First-principles data

Formula, Symmetry, Case, Functional, Remark, Result, experiment
CrSn₉O₂₀, C2/m, -, r²SCAN, -, highest spin moment of any atom 2.150 μ_B, -
GeBi2Te4, R3m, +1.5% biaxial strain in the (0001) plane, optB88-vdW, -, strain-induced change in total energy 2.856 meV atom⁻¹; average in-plane stress (tensile positive) 0.864 GPa, -
WMoN2, P-3m1, +3% biaxial strain in the (0001) plane, GGA-PBE, -, unit cell dimension a 2.945 Å; lattice parameter c 5.647 Å; density 12.05 g cm⁻³; average nearest-neighbor distance 2.205 Å; shortest center-to-vertex distance in the Mo coordination polyhedron 2.220 Å; maximum first-shell Mo–neighbour separation r_max 2.220 Å, -
MgZn₂S₂Se, P3m1, "biaxial ε∥ = +3%, (0001) plane", HSE06@PBE, -, calculated Eg (direct) 2.506 eV, -
Ta₃SbO₁₀, Pmm2, -, GGA-PBE, doubtful: it includes the strain energy of another functional's geometry, E_f -2.4 eV/atom, -
PtCu₃Al₈, C222, -, PET-OMAD-S (machine-learned potential), without LO-TO splitting, ω_max(Γ) 331 cm^-1, -
ordered Hf₀.₇₅Zr₀.₂₅O₂, Amm2, "biaxial ε∥ = +0.8%, (001) plane", GGA-PBE, -, maximum first-shell O–neighbour separation r_max 2.087 Å; εzz (z normal to the (001) plane) -0.310 %, -
Ta₂O₅, Pbam, "(010) plane strained biaxially by +2.4%, remaining dimensions unchanged", DFT-LDA, doubtful, reciprocal of the direction-averaged inverse hole effective mass 5.438 m0, -
double perovskite Cs₂AgInF₆, -, -, r2SCAN+D3(BJ)+SOC, doubtful, reciprocal of the direction-averaged inverse hole effective mass 2.233 m0, -
GaVS₂Se₂, P2/m, shear strain of +1.8% between the [010] and [100] directions, PBE+D3(BJ), -, DOS within ~0.2 eV of EF 0.517 states/eV per atom; spin polarization near EF 23.82 %; highest spin moment of any atom 0.467 μ_B; strain-induced change in total energy 0.220 meV atom⁻¹; shear stress τ 0.206 GPa, -
YZn, Pm-3m, keeping the LaZn lattice, MACE-MPA-0 (machine-learned potential), -, Voigt–Reuss–Hill shear modulus 21.63 GPa; VRH Young's modulus 52.29 GPa; elastic stiffness coefficient c11 55.45 GPa; elastic stiffness coefficient c12 17.14 GPa; elastic stiffness coefficient c44 23.47 GPa; Voigt-Reuss-Hill Poisson ratio ν_VRH 0.209, "unstrained YZn (Pm-3m): C11 = 99.7 GPa (single crystal, single-crystal measurement), C12 = 46.5 GPa (single crystal, single-crystal measurement), C44 = 47.3 GPa (single crystal, single-crystal measurement)"
BeSO4, I-4, -, MACE-MPA-0 (machine-learned potential), without LO-TO splitting, ω_max(Γ) 1066 cm^-1, -
Si-XII, -, "(0001) plane strained biaxially by +1%, remaining dimensions unchanged", spline MEAM (force field), doubtful: this method may have relaxed the cell to another structure than the given one; without LO-TO splitting, ω_max(Γ) 552 cm^-1, "unstrained Si (diamond cubic, Fd-3m): highest zone-centre phonon = 520 cm⁻¹ (single crystal, micro-Raman)"
ordered Ga₀.₅Al₀.₅Sb, R3m, -, PET-OMat-S (machine-learned potential), -, volume 30 Å^3/atom, -
TiSi₂O₆, C222, -, PBE0, -, calculated Eg (direct) 6.663 eV, -
ZnGeN₂, R3m, pressurized to 10 GPa, GGA-PBEsol, -, volume 11 Å^3/atom, ZnGeN2 (Pna21) at ambient pressure: volume = 11.40 Å³/atom (diffraction)